{"formula": "C4Hf3Sc", "sg": "C2/m, #12", "xc": "r²SCAN", "volume [A^3/atom]": 12.5}
{"formula": "Hf18Si19", "sg": "Pmma, #51", "xc": "r²SCAN", "volume [A^3/atom]": 17.0}
{"formula": "CsGaHf2Si9Te2Ti4", "sg": "P-4m2, #115", "xc": "r²SCAN", "volume [A^3/atom]": 18.1}
{"formula": "HgO8TeV2", "sg": "P2_1/c, #14", "xc": "r²SCAN", "volume [A^3/atom]": 15.6}
{"formula": "η-Hf3N2", "xc": "r²SCAN", "volume [A^3/atom]": 13.9}
{"formula": "BiCl4Cu", "sg": "P4_122, #91", "xc": "r²SCAN", "volume [A^3/atom]": 26.9}
{"formula": "AgGeLiO4Zn", "sg": "Pc, #7", "xc": "HSE", "volume [A^3/atom]": 12.4}
{"formula": "Lu2Hf2N3", "sg": "R-3m", "xc": "r²SCAN", "volume [A^3/atom]": 14.2}
{"formula": "As4BeSi2Zn", "sg": "Pc, #7", "xc": "r²SCAN", "volume [A^3/atom]": 20.2}
{"formula": "ordered W0.6Mo0.4O3", "sg": "Cc, #9", "xc": "r2SCAN+rVV10", "volume [A^3/atom]": 12.8}
{"formula": "BeN2Si", "sg": "Pmc2_1, #26", "xc": "HSE", "volume [A^3/atom]": 8.2, "experiment": "BeN2Si (Pna21): volume 8.36 Å³/atom (diffraction)"}
{"formula": "MnO", "sg": "P6_3/mmc, #194", "xc": "r²SCAN", "volume [A^3/atom]": 12.4, "experiment": "MnO (Fm-3m): volume 10.98 Å³/atom (diffraction)"}
{"formula": "CuI3Li2", "sg": "Cmc2_1, #36", "xc": "HSE", "volume [A^3/atom]": 31.2}
{"formula": "Ag15Ba16HPSb15", "sg": "Amm2, #38", "xc": "HSEsol", "volume [A^3/atom]": 30.3}
{"formula": "AsLiO4Zn", "sg": "R3, #146", "xc": "r²SCAN", "volume [A^3/atom]": 12.7}
{"formula": "A15 AlMo3", "xc": "GGA-PBEsol", "volume [A^3/atom]": 14.9}
{"formula": "Hg8Te9Zn", "sg": "C2, #5", "xc": "r2SCAN+rVV10", "volume [A^3/atom]": 30.5}
{"formula": "AlO4V", "sg": "I-4, #82", "xc": "r2SCAN+U", "volume [A^3/atom]": 20.2}
{"formula": "CdFHO", "sg": "P-3m1, #164", "xc": "r2SCAN+rVV10", "volume [A^3/atom]": 11.3}
{"formula": "AsCs2La2S2", "sg": "R-3m, #166", "xc": "r2SCAN+rVV10", "volume [A^3/atom]": 38.7}
{"formula": "S8V6Y", "sg": "P2/m, #10", "xc": "r²SCAN", "volume [A^3/atom]": 17.6}
{"formula": "MoO6PoZn", "sg": "P2_12_12, #18", "xc": "HSE", "volume [A^3/atom]": 13.6}
{"formula": "NaSr2Zn8Zr2", "sg": "R3m, #160", "xc": "r2SCAN+rVV10", "volume [A^3/atom]": 22.6}
{"formula": "Al4B6O15", "sg": "R3, #146", "xc": "r2SCAN+rVV10", "volume [A^3/atom]": 9.7}
{"formula": "Cd2HgRb2Te4", "sg": "Ima2, #46", "xc": "r2SCAN+rVV10", "volume [A^3/atom]": 36.1}
{"formula": "Ir2Si2Sr", "sg": "P4/nmm, #129", "xc": "r²SCAN", "volume [A^3/atom]": 17.6}
{"formula": "Cs2O7W2", "sg": "P2_12_12, #18", "xc": "r2SCAN+U+rVV10", "volume [A^3/atom]": 16.5}
{"formula": "GaNaTe2", "sg": "P3m1, #156", "xc": "r2SCAN+rVV10", "volume [A^3/atom]": 31.2}
{"formula": "Ba2Cs2HfNb2O10", "sg": "Fmm2, #42", "xc": "r²SCAN", "volume [A^3/atom]": 16.2}
{"formula": "AlTc", "sg": "Pm-3m, #221", "case": "NM calculation", "xc": "r²SCAN", "volume [A^3/atom]": 13.9}
{"formula": "N10Pb2S3Sc14", "sg": "P-6m2, #187", "xc": "r²SCAN", "volume [A^3/atom]": 14.1}
{"formula": "FrNOSi", "sg": "Cmce, #64", "xc": "r2SCAN+D4", "volume [A^3/atom]": 20.8}